Simulation summary

formula  symmetry  system  theory  remark  result  lab value
tetragonal AgCuHgSiSe4  I-4  B substituting for Si  a hydrogen-like model (on r2SCAN's band mass)  a hydrogen-like estimate  acceptor level position above Ev 0.04 eV; distance of the deepest charge transition level from the closer band edge 0.04 eV  -
monoclinic Cs2Ti5O11  C2/m  neutral O vacancy  r2SCAN  -  M_tot(with vacancy) − M_tot(pristine) 0.00 μB  -
monoclinic Pt2Ge5  C2/c  -  r2SCAN  -  density 10.06 g cm⁻³; decomposition energy (negative if stable) 113 meV/atom; energy of cohesion 4.57 eV/atom; N(EF) 0.22 per eV per atom  -
(001) beta-ZrSi surface  Cmcm  -  r2SCAN  -  E_surf 1.9 J/m²  -
(001) tetragonal Fe11Rh5 surface  P4/mmm  -  r2SCAN  -  E_surf 2.6 J/m²  -
tetragonal Ca2NiO3Cl  P4/nmm  -  r2SCAN+U+rVV10  -  density 3.87 g cm⁻³; decomposition energy (negative if stable) 42 meV/atom; N(EF) 0.14 per eV per atom  -
monoclinic Ti2TaC2  C2/c  C interstitial  r2SCAN  -  Eb of one added C atom 2.18 eV; excess volume of the cell with one added C atom over the pristine cell 0.5 Å^3; change in total cell magnetisation on addition of one carbon atom 0.00 μB  -
orthorhombic Pr2Ni2Tl  Cmmm  -  r2SCAN  -  formation energy per atom -0.4 eV/atom  -
trigonal MnFe4Ga  P3m1  -  r2SCAN  -  average volume per atom 12 Å³/atom  -
tetragonal HfNiRh2  P4/mmm  -  r2SCAN  -  density 12.82 g cm⁻³; decomposition energy (negative if stable) 2 meV/atom; energy of cohesion 6.17 eV/atom; N(EF) 0.76 per eV per atom  -
orthorhombic Mg2ZnTe3  Cmc2_1  -  r2SCAN  -  magnetic moment 0.0 μ_B/atom  -
tetragonal RbNa2SbSe4  I-42m  -  HSEsol  -  magnetic moment 0.0 μ_B/atom  -
YAG (Y3Al5O12)  Ia-3d  Na on Y's site  the study of a defect in DD-RSH-CAM (with r2SCAN's lattice and size correction)  -  EC − ED (DD-RSH-CAM) 6.48 eV; defect acceptor ionization energy EA − EV from DD-RSH-CAM 2.54 eV; distance of the deepest charge transition level from the closer band edge, calculated with DD-RSH-CAM 2.83 eV  -
Mg2InSbN4  Pmn21  Cr on Sb's site  the study of a defect in HSE06 (with r2SCAN's lattice and size correction)  -  depth of the defect donor level from the conduction band edge (HSE06 hybrid functional) 0.79 eV; HSE06 depth of the defect's deepest level from the nearer band edge 0.79 eV  -
InAl2N3  Cmc21  (110) surface  r2SCAN+rVV10  -  E_surf 2.3 J/m²  -
La4YTe7  Cm  (001) surface  RPBE  -  RPBE adsorption energy of OH -1.52 eV; RPBE adsorption energy of H relative to that of OH 1.36 eV  -
orthorhombic Cd4Zn11CrSe16  I222  -  r2SCAN  the magnetic order is undecided  magnetic moment 0.1 μ_B/atom  -
(001) monoclinic Ir8As23S surface  Pm  -  r2SCAN  may be polar  E_surf 1.1 J/m²  -
Bi2(SeO3)3  P21/c  -  r2SCAN  -  magnetic moment 0.0 μ_B/atom  -
monoclinic ordered In0.5Ga1.5O3  Cm  -  r2SCAN  -  theoretical band gap 2.6 eV  In0.5Ga1.5O3 (alloy, monoclinic beta-Ga2O3 type (dominant), C2/m): band gap = 4.55 eV (film)
orthorhombic AlVMoO7  Pnma  -  r2SCAN+U  -  average volume per atom 14 Å³/atom  volume = 13.97 Å³/atom (293 K, diffraction)
tetragonal NiTa2O6  P4_2/mnm  -  r2SCAN  -  bulk elastic modulus 210 GPa  -
(331) cubic PaTiTc2 surface  Fm-3m  -  r2SCAN  -  E_surf 1.8 J/m²  -
Fe5Ni7  P4/mmm  -  r2SCAN  -  Wulff-averaged surface energy 2.45 J/m²; flatness of the Wulff construction 1.02; particle elongation (Gibbs–Wulff construction) 1; sphericity of the Wulff shape 0.95; formation energy of a 5 nm nanoparticle 0.104 eV/atom  -